Computed values

formula	symmetry	case	theory	remark	electron affinity [eV]	experimental value
Ge2TeSe	No. 26	sheet, 3 layers	vdW-DF-cx	doubtful	3.7	-
Si2CGe	No. 8	(0 1 0) surface plane, 6.8 Å film	DFT-PBEsol	-	4.7	-
YSc3InN5	No. 44	(0 1 0) surface plane, 4.6 Å film	optB88-vdW	-	2.8	-
zabuyelite (Li2CO3)	No. 15	(0 0 1) surface plane, 5.8 Å film	RPBE	-	1.0	-
MgScGaO4	No. 160	(11-20) surface plane, 6.6 Å film	DFT-r2SCAN	-	2.3	-
K2MgCl4	I4/mmm	(100) surface, 4.9 Å film	HSE06@PBE	-	1.5	-
Cu2SnS3	Cc	(010) surface, 17.2 Å film	DFT-PBE	-	4.7	-
Sn2SeTe	C2/m	sheet, 1 layer	DFT (LDA)	-	3.7	-
CdCl2-type NiCl2	No. 166	sheet, 1 layer	LDA+U	-	4.9	-
Cd5S3SeTe	No. 160	(11-20) surface plane, 8.5 Å film	DFT-PBEsol	-	4.3	-
MoSTe	No. 8	sheet, 3 layers	PBE+D3(BJ)	doubtful	4.0	-
In3AlGa2Se3Te3	-	sheet	DFT-PBEsol	doubtful	4.4	-
YSc4N5	C2/m	(100) surface, 9.3 Å film	DFT-PBEsol	-	3.2	-
In2GaAs2Sb	No. 44	(0 1 0) surface plane, 19.3 Å film	HSE06+D3(BJ)	-	4.0	-
GaTeCl	No. 58	sheet, 2 layers	HSE06@PBE	-	4.0	-
AlBCO	No. 156	sheet, 2 layers	rev-vdW-DF2	doubtful	3.2	-
2H-WS2	P63/mmc	sheet, 2 layers	r²SCAN+rVV10	-	4.0	WS2 (R3m): electron affinity 3.62 eV (film, 1 layer, inverse photoemission with UPS)
LiGaTe2	R3m	(11-20) surface, 11.0 Å film	DFT-PBE	-	4.5	-
BiSbSe2Te	-	neutral Se vacancy (next to 1 Bi and 2 Sb) in a sheet, 20-atom cell	HSE06@PBE	-	4.4	-
BN	-	sheet	DFT (LDA)	-	1.5	-
In2AlSe3	-	sheet	HSE06@PBE	-	3.6	-
Mg2Zn3S3Se2	No. 160	(11-20) surface plane, 5.9 Å film	PW91	-	3.0	-
brucite-type H2MnO2	-	sheet, 1 layer	LDA+U	not the ground state	1.3	-
InGa2PAs2	No. 44	(1 0 0) surface plane, 4.1 Å film	HSE06@PBE	-	3.3	-